DFT results

Within r2SCAN+U+rVV10, ilmenite-type zinc metatitanate is found to have a V/N of 10.2 Å³/atom.
The (1 1 0) face of Cu3Au-type Mn3Ge was studied in r2SCAN meta-GGA, where its surface energy γ equals 1.61 J/m2.
Within r2SCAN meta-GGA, cubic NiCoV6 [Pm-3] is found to have a net spin moment of 0.00 Bohr magnetons per atom.
Within r2SCAN+rVV10, Ba2Ca2Sb2O [I4/mmm] is found to have a bulk modulus of 45 GPa.
Within the RPA on a reaction (on r2SCAN's orbitals), KGaH4 [Pnma] is found to have an average H2 desorption energy for complete release (RPA) of 0.53 eV per molecule.
Within r2SCAN meta-GGA, epsilon-tungsten semicarbide is found to have an E_f of 0.01 eV per atom. Experimentally, W2C (P-3m1) has a formation enthalpy of -26.4 kJ/mol (298 K).
Within r2SCAN+rVV10, triclinic Ca2P2O7·2H2O is found to have a net spin moment of 0.00 Bohr magnetons per atom.
orthorhombic lithium selenogallate [Pna21] was studied in r2SCAN meta-GGA, where its E_f equals -1.06 eV per atom.
Within r2SCAN meta-GGA, cubic In4Mn [Im-3m] is found to have a largest site-resolved magnetic moment of 3.16 μ_B, a spontaneous magnetization of 0.00 T, an absolute value of the spin polarization at E_F of 0.00 % and an E(lowest non-FM order) − E(FM) of -208 meV per magnetic atom.
Within HSE06 hybrid DFT, Bi2Sn2S5 [P-3m1] is found to have a theoretical smallest direct band-gap energy E_g,dir of 0.80 eV and a theoretical SOC-corrected band gap of 0.31 eV.
The (1 0 0) face of cubic antiperovskite Mg3SbN was studied in r2SCAN+rVV10, where its surface energy γ equals 1.20 J/m2.
Within r2SCAN meta-GGA, the (010) surface of NbGaGe [Cmcm] is found to have a WF of 4.22 eV.
Within r2SCAN+U, Ba5Cr5O14 [P-3m1] is found to have an E_f of -2.68 eV per atom.
La4Ru [I41/amd] was studied in r2SCAN meta-GGA, where its energy to precipitate solid elemental La equals 0.13 eV per La atom.
hexagonal Ag2Ta [P6/mmm] was studied in the RPA on formation and cohesion (on r2SCAN's orbitals), where its RPA cohesive energy equals 4.16 eV per atom and its RPA formation energy equals 0.36 eV per atom.
Within r2SCAN meta-GGA, the (1 2 1) face of orthorhombic Cd5Au2Sr [Immm] is found to have a WF of 3.68 eV.
SrAuO2 [C2/m] was studied in HSE06 hybrid DFT, where its V/N equals 15.8 Å³/atom.
Within r2SCAN meta-GGA, tetragonal CuSr2O4 [I4/mmm] is found to have a net spin moment of 0.00 Bohr magnetons per atom.
Within r2SCAN meta-GGA, CaLa2Bi2 [P4/mbm] is found to have an E_f of -1.08 eV per atom.
AlSI [P21/m] was studied in r2SCAN meta-GGA, where its net spin moment equals 0.00 Bohr magnetons per atom.
brizziite (sodium antimonate) was studied in r2SCAN meta-GGA, where its net spin moment equals 0.00 Bohr magnetons per atom.
Tb2Cr2C3 [C2/m] was studied in r2SCAN meta-GGA (remark: 4f moments left out), where its net spin moment equals 0.00 Bohr magnetons per atom.
scheelite-type potassium pertechnetate [I41/a] was studied in HSE06 hybrid DFT, where its theoretical smallest direct band-gap energy E_g,dir equals 4.77 eV.
Within r2SCAN+rVV10, the (2 1 1) face of tetragonal BeLi2I4 [I-4] is found to have a surface energy γ of 0.29 J/m2.
tetragonal Au5Cu2 [I4/mmm] was studied in r2SCAN meta-GGA, where its D_calc equals 16.65 g/cc, its energy above the convex hull of competing phases equals 0 meV/atom, its cohesive energy per atom equals 3.60 eV per atom and its electronic density of states at the Fermi level N(E_F) equals 0.28 per eV per atom.
Within r2SCAN with spin-orbit coupling, self-consistent, LaFe9Si4 [I4/mcm] is found to have a magnetic anisotropy energy density K calculated self-consistently with r²SCAN of -1.03 MJ/m³ and a self-consistent r2SCAN magnetic anisotropy energy per magnetic atom of -0.1353 meV.
α-scandium oxyhydroxide [Pnma] was studied in HSE06 hybrid DFT, where its theoretical band gap E_g equals 6.55 eV.
tetragonal VTaO4 [I41md] was studied in r2SCAN+U, where its bulk modulus equals 231 GPa.
L21 AlHfCo2 was studied in r2SCAN meta-GGA, where its D_calc equals 9.80 g/cc, its energy above the convex hull of competing phases equals -79 meV/atom, its cohesive energy per atom equals 5.41 eV per atom and its electronic density of states at the Fermi level N(E_F) equals 0.23 per eV per atom.
RbKS2 [P-62m] was studied in r2SCAN+rVV10, where its G equals 10 GPa and its Young modulus equals 25 GPa.
Within HSE06 hybrid DFT, LiNbO3-type gallium ferrite is found to have a largest site-resolved magnetic moment of 3.97 μ_B, a spontaneous magnetization of 0.00 T and an E(lowest non-FM order) − E(FM) of -142 meV per magnetic atom. Experiment gives FeGaO3 (Pna21) an ordered moment of 3.9 μB (for Fe, Fe1 site). Experiment gives FeGaO3 (orthorhombic Pc2_1n, Pna21) a saturation moment per atom of 0.09 μB (ceramic, 5 K, vibrating sample magnetometry).
Nd2Ti2O7 [P21] was studied in r2SCAN+U, where its D_calc equals 6.03 g/cc and its energy above the convex hull of competing phases equals -31 meV/atom. Experiment gives Nd2Ti2O7 (P21/m) a density of 5850 kg/m³.